orthorhombic molybdic anhydride
functional: HSE06
remark: it relaxed far from the starting structure
formation energy: -1.86 eV/atom
measured: formation enthalpy = -756.1 kJ/mol (298 K)

thallium lead telluride Tl4PbTe3 (I4/mcm)
functional: HSEsol
formation energy: -0.35 eV/atom

Sr2CuO2Br2 (I4/mmm)
functional: BLYP
remark: it relaxed far from the starting structure
formation energy: -2.03 eV/atom

K3Cu3Th2S7 (Cmcm)
functional: r2SCAN-L
formation energy: -1.50 eV/atom

2H-MoSe2 (P63/mmc)
functional: HSE06
formation energy: -0.76 eV/atom
measured: formation enthalpy = -234.4 kJ/mol (298 K, fluorine combustion calorimetry)

diaspore (AlO(OH)) (Pnma)
functional: RPBE
formation energy: -2.09 eV/atom
measured: formation enthalpy = -2000 kJ/mol for Al2O3(H2O), or -2.591 eV/atom (diaspore, 298 K)

rubidium tetrachloroaurate(III) (C2/c)
functional: PBE+D3
formation energy: -1.06 eV/atom
measured: formation enthalpy = -614 kJ/mol (isoperibol solution calorimetry)

vacancy-ordered double perovskite cesium hexabromotellurate(IV)
functional: HSE06
formation energy: -1.18 eV/atom